Simulation summary

TiNb2C in P6_3/mmc, #194
functional: r2SCAN meta-GGA
energy of formation: -0.36 eV/atom

Co6HfGe4 in P-6m2, #187
functional: GGA-PBEsol
energy of formation: -0.38 eV/atom

SeO2 in P41212
functional: GGA-PBEsol
energy of formation: -0.71 eV/atom
experimental value: SeO2 (P42/mbc): formation enthalpy = -225 kJ/mol (298 K, Kubaschewski thermochemical tables)

Fe2Al3 in I4/mmm, #139
functional: WC
remark: doubtful: it includes the strain energy of another functional's geometry
energy of formation: -0.32 eV/atom

CrTe2I in C2/m, #12, isolated sheet, 1 layer
functional: r2SCAN+D3(BJ)
energy of formation: -0.41 eV/atom

CaMg3Zn in P2_1/m, #11
functional: OFR2
remark: doubtful: it includes the strain energy of another functional's geometry
energy of formation: -0.11 eV/atom

In4Se3S in P2/m
functional: rVV10
energy of formation: -0.51 eV/atom

Pd2CoCuIn8 in I4/mmm
functional: GGA-PBEsol
energy of formation: -0.20 eV/atom

Ni3CdO7 in R-3, #148
functional: r2SCAN meta-GGA
energy of formation: -0.96 eV/atom

TaPt5 in C2/m
functional: r2SCAN meta-GGA
energy of formation: -0.57 eV/atom

HfNb2WC4 in Cm, #8
functional: r2SCAN+SOC
remark: doubtful: it includes the strain energy of another functional's geometry
energy of formation: -0.61 eV/atom

HfNi2Ru4Zn in Amm2, #38
functional: WC
remark: doubtful: it includes the strain energy of another functional's geometry
energy of formation: -0.06 eV/atom

Ga4Al2N3As2P in R3, #146
functional: WC
remark: doubtful: it includes the strain energy of another functional's geometry
energy of formation: -0.40 eV/atom

Pd3V2S8 in P-3m1, #164, isolated sheet, 1 layer
functional: rVV10
energy of formation: -0.58 eV/atom

SrPb2I2Br4 in Pm
functional: HSE06 hybrid DFT
remark: doubtful: it includes the strain energy of another functional's geometry
energy of formation: -1.36 eV/atom

TiSiC2 in P-4m2, #115
functional: HSE06 hybrid DFT
energy of formation: -0.13 eV/atom

AuAg2SiSe4 in I-42m, #121
functional: GGA-PBEsol
energy of formation: -0.13 eV/atom

V3CrPt4 in I4/mmm, #139
functional: PET-OMat-S (machine-learned potential)
energy of formation: -0.48 eV/atom

Sn6TeSe3S4 in P1, #1
functional: r2SCAN meta-GGA
remark: doubtful: it includes the strain energy of another functional's geometry
energy of formation: -0.36 eV/atom

Cd3ZnS3Te in R3m, #160
functional: PBEsol+D3(BJ)
remark: doubtful: it includes the strain energy of another functional's geometry
energy of formation: -0.53 eV/atom

W2Nb2V3CrC6 in Pm, #6
functional: MACE-MPA-0 (machine-learned potential)
energy of formation: -0.33 eV/atom

LuBiO3 in Pnma, #62
functional: r2SCAN+D3(BJ)
energy of formation: -2.59 eV/atom

Ba4GeTeI2 in P2/m, #10
functional: GGA-PBEsol
energy of formation: -1.44 eV/atom

CoAu2CuSn4 in P3m1
functional: MS1
remark: doubtful: it includes the strain energy of another functional's geometry
energy of formation: -0.18 eV/atom

Np2TaRh9 in P-3m1, #164
functional: GGA-PBEsol
energy of formation: -0.41 eV/atom

V6W5Mo in Immm, #71
functional: r2SCAN meta-GGA
energy of formation: -0.09 eV/atom

Li3AgLu4Te8 in P-3m1, #164
functional: r2SCAN meta-GGA
energy of formation: -1.36 eV/atom

U4Ir4GaSn in P4/m
functional: GGA-PBEsol
energy of formation: -0.40 eV/atom

La2AgAuGa4 in Amm2, #38
functional: r2SCAN meta-GGA
energy of formation: -0.64 eV/atom

Ti4InSnC2 in P-6m2, #187
functional: GGA-PBEsol
energy of formation: -0.80 eV/atom

Na2TaNbSe3Te in Cm, #8
functional: mBEEF
remark: doubtful: it includes the strain energy of another functional's geometry
energy of formation: -0.90 eV/atom

Pb5Sn3SeTe7 in R3m
functional: PET-MAD-S 1.6 (machine-learned potential)
energy of formation: -0.45 eV/atom